Calculated properties

As measured, InO(OH) (Pmn21) has an optical gap of 3.7 eV (at an unstated temperature, by diffuse reflectance, on a powder). InO(OH) (P213) was studied in HSE06 hybrid DFT, where its theoretical VBM–CBM gap equals 3.35 eV.

Within r2SCAN meta-GGA, Pt2Ga2Al (P-3m1, No. 164) is found to have an ε2^inter(3 eV) of 14 and an ε2^inter(5 eV) of 7.9.

Within r2SCAN meta-GGA, K4La3InO8 (R-3m, No. 166) is found to have a CBM effective mass of 0.42 m0.

ScRhIrGa (Pmmm, No. 47) was studied in r2SCAN meta-GGA, where its rigidity modulus equals 77.6 GPa, its Young's modulus (Y) equals 205 GPa, its Poisson ratio (ν) equals 0.32, its mass per unit volume equals 11.4 g/cm3, its bulk modulus B equals 193 GPa and its A^U equals 0.67.

Within r2SCAN meta-GGA, LaCr2B6 (Immm, No. 71) is found to have a bulk modulus B of 194 GPa.

Within r2SCAN meta-GGA, D022 VPt3 is found to have a bulk modulus B of 257 GPa.

Within r2SCAN meta-GGA, Li2YZrF8 (I-4) is found to have a m(Zr) of 0.49 μ_B.

TiNb3Mn4 (P4/mmm, No. 123) was studied in r2SCAN meta-GGA, where its real dielectric function ε1(633 nm) equals 21 and its ε2 at 633 nm equals 44.